PET-MAD-S 1.6 (machine-learned potential) run on cubic ScN, under uniaxial strain of +1.6% in the [110] direction finished: cell volume per atom = 11 Å³ per atom [measured: unstrained ScN (Fm-3m): volume 11.39 Å³/atom (diffraction)]
PET-OMAD-S (machine-learned potential) run on HgMgSe2 (space group R3m, No. 160) finished: cell volume per atom = 27 Å³ per atom
BLYP+D3(BJ) run on LiNa2Sb (space group P6_3mc, No. 186) finished: cell volume per atom = 22 Å³ per atom
r²SCAN run on Hf2TaC2N (space group P-3m1) finished: cell volume per atom = 12 Å³ per atom
LDA run on VTaSi (space group P3m1, No. 156) finished: cell volume per atom = 15 Å³ per atom
PET-OMAD-S (machine-learned potential) run on Cd2CaP2 (space group P-3m1, No. 164), ε_biax = +1.2% in the (0001) plane finished: cell volume per atom = 22 Å³ per atom [measured: unstrained Cd2CaP2 (P-3m1): volume 22.28 Å³/atom (diffraction)]
LDA run on C (space group R-3m, No. 166), ε_biax = -2.4% in the (0001) plane finished: cell volume per atom = 8 Å³ per atom [measured: unstrained C (Fd-3m): volume 5.67 Å³/atom (diffraction)]
PBEsol run on antifluorite SnMg2, under an applied pressure of 1 GPa finished: cell volume per atom = 25 Å³ per atom [measured: SnMg2 (Fm-3m) at ambient pressure: volume 25.80 Å³/atom (diffraction)]